First-principles data

[r²SCAN] Al₃BN₄ [P4̄3m, no. 215], 4.5 GPa: lowest zone-center optical phonon frequency (negative if imaginary) = 351.1 1/cm, mean high-frequency relative permittivity = 4.462, polarization-averaged long-wavelength refractive index = 2.112, double refraction (ne − no) = 0.000
[r²SCAN] Al₃B₂N₄Sb [R3m, no. 160]: volumetric mass density = 4.081 g cm⁻³, average nearest-neighbor distance = 1.789 Å, unit-cell edge length a = 2.905 Å, c = 46.83 Å, average distance from the N site to its first coordination shell = 1.755 Å
[GGA-PBEsol] ZrSiC2 [P63mc]: hole effective mass (harmonic mean over directions) = 0.199 m₀, VRH shear modulus G = 43.75 GPa, aggregate Young's modulus Y (VRH) = 120.6 GPa, elastic constant C11 = 274.0 GPa, elastic constant C12 = 94.65 GPa
[r²SCAN] BaCuSi₂ [R3̄m, no. 166]: volumetric mass density = 4.974 g cm⁻³, average nearest-neighbor distance = 2.645 Å, unit-cell edge length a = 4.008 Å, c = 18.50 Å, average distance from the Cu site to its 6 nearest neighbors = 2.423 Å
[rVV10] OsC₄O₄ [Ibam, no. 72]: atomic volume = 15.6 Å³/atom; vs measured: OsC4O4 (P21/c): volume 15.84 Å³/atom (diffraction)
[r²SCAN] Rb₂InBiCl₆ [R3, no. 146]: static dielectric constant κ = 18.5
[r²SCAN] ordered ZnS₀.₂₅Se₀.₇₅ [P4̄3m, no. 215]: unit-cell edge length a = 5.596 Å, volumetric mass density = 5.027 g cm⁻³, average nearest-neighbor distance = 2.391 Å, minimum first-shell coordination distance d_min of S = 2.358 Å, longest S–X distance (X = first-shell neighbor) = 2.358 Å
[M06-SX] Ba₃HfZrTiO₉ [P3m1, no. 156], +1% equibiaxial strain in (0001): calculated E_gap = 4.60 eV
[r²SCAN+D4] CdZn₂S₃ [Cc, no. 9]: calculated min. direct gap = 2.186 eV
[HSE] Li₂AlRhO₄ [P2/m, no. 10]: atomic volume = 8.7 Å³/atom
[AM05] B₂PSb [R3m, no. 160]: heat of formation = 0.11 eV/atom
[HSE] Hg2Zn4S3Se3 [P3m1], +2% uniaxial strain along [0001], other dimensions held: calculated min. direct gap = 1.402 eV, E(ε) − E(0) = 3.363 meV atom⁻¹, uniaxial stress (+ tensile, − compressive) = 2.268 GPa
[rVV10] HfZrSnSe₆ [P312, no. 149]: heat of formation = -0.91 eV/atom
[GGA-PBEsol] NbPtGa [F-43m]: Voigt-Reuss-Hill Poisson ratio ν_VRH = 0.327, aggregate compressional wave velocity VP = 5.028 km s⁻¹, polycrystalline transverse sound velocity = 2.552 km s⁻¹, Debye temperature from elastic constants = 325.1 K
[B1WC] InGaAs2 [Cmmm] (remark: doubtful: it includes the strain energy of another functional's geometry): energy relative to the composition-weighted average of InAs and GaAs in their P42/mnm forms = 11.42 meV atom⁻¹
[WC] Na₂YAsO₄ [P2/m, no. 10]: hole effective mass (harmonic mean over directions) = 1.017 m₀